Simulation summary

Formula, Space group, Case, measured, Method, Remark, Formation energy from the elements [eV atom⁻¹]
ordered InP0.4Sb0.6, Imm2, -, -, PET-MAD-S 1.6 (machine-learned potential), -, -0.3
ferroelectric TaLiO3, R3c, -, "formation enthalpy = -1416 kJ/mol (rhombohedral, powder, 298 K, oxide melt solution calorimetry with thermochemical cycle)", PBEsol, -, -2.8
Cd5PbSe3S2Te, Cm, -, -, PET-OMat-S+D3(BJ) (machine-learned potential), -, -0.5
Si5C3Sn2, Cm, -, -, SCAN, doubtful: it includes the strain energy of another functional's geometry, 0.3
AuPd, P-6m2, -, -, PET-OMat-S (machine-learned potential), -, -0.1
Al2Cu2AgNi, P4mm, -, -, AM05, doubtful: it includes the strain energy of another functional's geometry, -0.2
AlGa3Sb2Bi2, C2, -, -, PET-OMat-S+D3(BJ) (machine-learned potential), -, 0.0
AuInCa4N2, Amm2, -, -, WC, -, -1.0
anatase HfO2, I4_1/amd, -, HfO2 (phase not stated): formation enthalpy = -271 kcal/mol (298 K), LDA, doubtful: it includes the strain energy of another functional's geometry, -3.9
marcasite FeTe2, Pnnm, -, formation enthalpy = -17.2 kcal/mol (298 K), rSCAN, doubtful: it includes the strain energy of another functional's geometry, -0.1
CaB6, Pm-3m, -, formation enthalpy = -0.177 eV/atom (298 K), PBEsol, doubtful: it includes the strain energy of another functional's geometry, -0.4
ZrHf2SeS5, -, isolated sheet, -, PET-MAD-S 1.6 (machine-learned potential), -, -1.8
InSb3SeTe5, Pm, "isolated sheet, 1L", -, optB88-vdW, doubtful: it includes the strain energy of another functional's geometry, -0.1
SnPb3Se4, Pm-3m, -, -, PBEsol, -, -0.5
BiSb3TeSe5, -, isolated sheet, -, PBEsol, -, -0.2
PtCoMo2Si8, P2/m, -, -, LDA, -, -0.3